formula & symmetry & case & functional & remark & result & observed \\
\hline
AlGaS$_2$Te & No. 44 & - & DFT (r2SCAN) & - & formation enthalpy -0.87 eV/atom & - \\
Zn2GaAl3O8 & Cm & - & revPBE & - & electron effective mass m* 0.30 m_e & - \\
Ta$_2$Nb$_2$V$_3$N$_7$ & No. 12 & +2.4% biaxial strain in the (001) plane, other dimensions held & PET-OMAD-S (machine-learned potential) & - & strain energy 19.32 meV/atom; avg. in-plane stress (+ = tension) 12.33 GPa & - \\
SrMg$_2$Bi$_2$ & No. 164 & +2.4% uniaxial strain along [11-20] & DFT (PBEsol) & doubtful & calculated energy gap 0.46 eV & - \\
WVSe$_4$ & No. 14 & spins ferromagnetic & RPBE & - & DOS near E$_F$ (about ±0.4 eV) 0.568 states/eV per atom; spin polarization near the Fermi level -2.43 %; largest local magnetic moment (spin contribution) 1.295 μ_B & - \\
Ti$_4$C$_3$Si MAX phase & - & - & DFT (r2SCAN) & doubtful & DOS near E$_F$ (about ±0.4 eV) 0.244 states/eV per atom & - \\
Sc$_2$AlN$_3$ & No. 139 & +1% uniaxial strain along [110] & DFT (r2SCAN) & - & lowest optical-branch frequency at the BZ center (negative for an imaginary mode) -112.0 cm-1 & - \\
ordered CdS$_{0.5}$Se$_{0.5}$ & No. 166 & - & DFT (LDA) & - & second-order elastic constant C$_{33}$ 121.8 GPa; second-order elastic constant C$_{44}$ 42.05 GPa; Poisson's ratio from the Hill-averaged bulk and shear moduli 0.306; polycrystalline P-wave velocity 4.369 km/s; polycrystalline transverse sound velocity 2.308 km/s; Debye temperature derived from elastic moduli 279.8 K & - \\
Li$_3$Bi & No. 194 & -2.4% uniaxial strain along [0001] & GW (G0W0@PBE) & - & calculated energy gap 0.86 eV & unstrained Li3Bi (Fm-3m): band gap 0.7 eV (thermal gap) \\
SnSi3C4 & Amm2 & +0.8% uniaxial strain along [100] & GFN1-xTB (tight binding) & - & electron effective mass m* 0.42 m_e & - \\
YTaO$_4$ & No. 65 & - & WC & - & calculated E$_g$^dir 2.669 eV & YTaO4 (C2/c): optical gap 5.0 eV (single crystal, absorption edge from Tauc plots of polarized transmittance) \\
TiRhAl & P3m1 & - & MACE-MPA-0 (machine-learned potential) & without LO-TO splitting & highest optical phonon frequency at Γ 274 cm-1 & - \\